Computed values

compound & space group & system & functional & remark & result & experimental value \\
\hline
PdAu & R-3m & neutral Pd vacancy, under -0.5% of biaxial strain in the (0001) plane ({111} on the underlying cubic axes), 32-atom cell, Pd-rich & PBEsol & - & E$_{f}$ 1.40 eV & - \\
ordered W$_{0.5}$Mo$_{0.5}$(010) surface & Cmmm & 9.0 Å film & PBE & - & surface energy per unit area 3.03 J/m^2 & - \\
ordered TiTa$_{0.5}$Nb$_{0.5}$VN$_{3}$ & C2 & - & rVV10 & - & mean density of states in a window of roughly ±0.4 eV centred on E$_{F}$ 0.566 states/eV per atom & - \\
ordered Hf$_{0.5}$Zr$_{0.5}$GeO$_{4}$ & Cm & - & MACE-MPA-0 (machine-learned potential) & - & formation energy from the elements -2.64 eV/atom & - \\
L10 PdNi & P4/mmm & (110) surface, 3.8 Å film & r2SCAN & doubtful: it includes the strain energy of another functional's geometry & surface energy per unit area 1.91 J/m^2 & - \\
germanium(IV) oxide & - & thin film exposing the (101) face, about 7 Å thick, with Se for the outermost O & LDA & - & electron affinity (EA) 4.82 eV & - \\
ZrSnS$_{4}$ & P2/m & - & PET-OMat-S+D3(BJ) (machine-learned potential) & - & bulk elastic modulus 40 GPa & - \\
magnesium metagermanate(001) surface & C2/m & 11.9 Å film & HSE06@PBE & - & calculated direct gap E$_{g}$,dir 4.280 eV & bulk MgGeO3 (Pbca): optical gap 5.68 eV (polycrystal, 295 K, diffuse reflectance) \\
ordered In$_{0.375}$Al$_{0.625}$Sb & Pm & neutral Al-on-Sb antisite defect (site 8 of 8), 32-atom cell, from the pure elements & PBEsol & doubtful & E$_{f}$ 1.50 eV & - \\
ordered CsBr$_{0.5}$Cl$_{0.5}$(11$\bar{2}$0) surface & R$\bar{3}$m & 10.0 Å film & HSE06@PBE & - & calculated direct gap E$_{g}$,dir 5.102 eV & - \\
InBi & P4/nmm & Sn substituting for Bi, under +0.5% of biaxial strain in the (001) plane, 25% Sn & r2SCAN & - & mean density of states in a window of roughly ±0.4 eV centred on E$_{F}$ 0.448 states/eV per atom & - \\
elemental silicon(111) surface & - & 15.8 Å film, hydrogen-capped & HSE06 & - & ionization potential (IP) 5.13 eV & - \\
TiAu2 & I4/mmm & (001) surface, 4.2 Å film & r2SCAN & - & net magnetic moment μ 0.53 μ_B/atom & - \\
ordered ZnTe$_{0.5}$Se$_{0.5}$ & P$\bar{4}$m2 & - & SevenNet-0 (machine-learned potential) & - & atomic volume 26.5 Å^3/atom & - \\
SrBr2 & Pnma & (100) surface, 17.3 Å film & PBE & - & ionization potential (IP) 6.78 eV & - \\
LaMg2Al3 & P6/mmm & Au substituting for Mg, 1 in 12 & r2SCAN & - & mean density of states in a window of roughly ±0.4 eV centred on E$_{F}$ 0.443 states/eV per atom & - \\
Ga4TeSe3 & P3m1 & neutral Ga-on-Se antisite (site 2 of 3), 32-atom cell, from the pure elements & PBE+D3(BJ) & - & E$_{f}$ 2.71 eV & - \\
NbHfBa$_{2}$O$_{6}$ & P4/mmm & neutral $\mathrm{v_{Ba}}$ center, 30-atom supercell, elemental reference states & LDA & doubtful: it includes the strain energy of another functional's geometry & E$_{f}$ 4.21 eV & - \\
ordered InSe$_{0.5}$S$_{0.5}$ & Cm & 2D sheet, 1 layer & PBEsol+D3(BJ) & doubtful & ionization potential (IP) 6.09 eV & - \\
Ca$_{4}$ZnO$_{5}$(110) surface & I4/m & 10.6 Å film & RPBE & doubtful: it includes the strain energy of another functional's geometry & surface energy per unit area 1.13 J/m^2 & - \\
CoAuIn$_{2}$ & Cmmm & - & PBE & doubtful & maximum local spin moment 1.164 μB & - \\
ZnGeCS & I2$_{1}$2$_{1}$2$_{1}$ & Sb-for-S substitution, 1 in 8 & PBEsol & - & unit-cell parameter a 4.867 Å; lattice parameter b 4.995 Å; c lattice constant 10.38 Å; avg. dopant–NN distance (4 neighbors) 2.557 Å; change in average atomic volume 2.456 % & - \\
silver(I) nitrite & Imm2 & 2D sheet, 5 layers & HSE06@PBE & - & ionization potential (IP) 7.57 eV & - \\
Ag2PdSn & Pmmn & - & r2SCAN & - & formation energy from the elements -0.17 eV/atom & - \\